With PET-OMAD-S (machine-learned potential), we obtain for BeAg2SiTe4 (I-42m) a shear modulus (VRH average) of 16.99 GPa, an E_VRH of 45.86 GPa, an elastic stiffness coefficient c11 of 62.76 GPa, an elastic stiffness coefficient c12 of 41.50 GPa, an elastic stiffness coefficient c13 of 44.39 GPa and an elastic stiffness coefficient c33 of 73.67 GPa. With DFT-PBEsol, we obtain for InGa₃P₄ (P3m1) (same cell size and shape as InGa₃As₄) a theoretical minimum vertical band gap of 0.360 eV. Calculations on WPdPt (Cmcm) (+3.6% biaxial strain in the (100) plane, other dimensions held) with vdW-DF3-opt1 yield a theoretical bandgap of 0.00 eV. Calculations on Ag₃AuSe₂ (R32) with DFT (r2SCAN) yield an E_f of -0.09 eV/atom. Experiment gives Ag3AuSe2 (I4132) a formation enthalpy of -77.17 kJ/mol (powder, 298.15 K, EMF of solid-state galvanic cells). Calculations on InAl₄AsSb₄ (R3m) (under uniaxial strain of -1.5% in the [112̄0] direction) with DFT-PBEsol (remark: without LO-TO splitting) yield an ω_max(Γ) of 350 cm-1. Calculations on Au₂SiSe₃ (Cmc2₁) with PET-OMAD-S (machine-learned potential) yield an atomic volume of 24.7 Å^3/atom. Calculations on Mg2AgZn2Hg (C2/m) (+0.75% biaxial strain in the (001) plane) with PET-OMat-S (machine-learned potential) yield an atomic volume of 19.0 Å^3/atom. Calculations on Cu8Ga (I4/mmm) with hybrid DFT (HSE06) yield an E_f of -0.06 eV/atom. Calculations on InGaB₂N₃Sb (Cm) with MACE-MPA-0 (machine-learned potential) yield a frequency of the lowest Γ-point optical mode (negative values denote imaginary frequencies) of 20.01 cm-1. With MVS, we obtain for InCu4Sn (F-43m) an electronic DOS in a window of about ±0.2 eV centered on the Fermi energy of 0.253 states/eV per atom. Calculations on Na₂HgSiS₄ (I4̄2m) (under uniaxial strain of -1.5% in the [110] direction) with HISS yield a theoretical minimum vertical band gap of 3.439 eV, an E(ε) − E(0) of 1.201 meV/atom and a uniaxial stress (+ tensile, − compressive) of -1.081 GPa. With r²SCAN+rVV10, we obtain for 4H-tin disulfide (+2% (0001) biaxial strain) an E(ε) − E(0) of 8.969 meV/atom and a mean in-plane stress (negative in compression) of 3.034 GPa. Calculations on zinc-blende beryllium sulfide (under uniaxial strain of -2% in the [110] direction) with HSE06+BSE yield a binding energy of the first direct exciton of 0.301 eV and a n_BSE(589 nm) of 2.502. With DFT (LDA), we obtain for sulfur (Cmme) a theoretical minimum vertical band gap of 0.826 eV. With DFT (LDA), we obtain for MgZnHg₄S₅Se (Cm) an atomic volume of 23.7 Å^3/atom. With DFT-PBEsol, we obtain for MgTlO₆Cl (P312) an atomic volume of 10.9 Å^3/atom.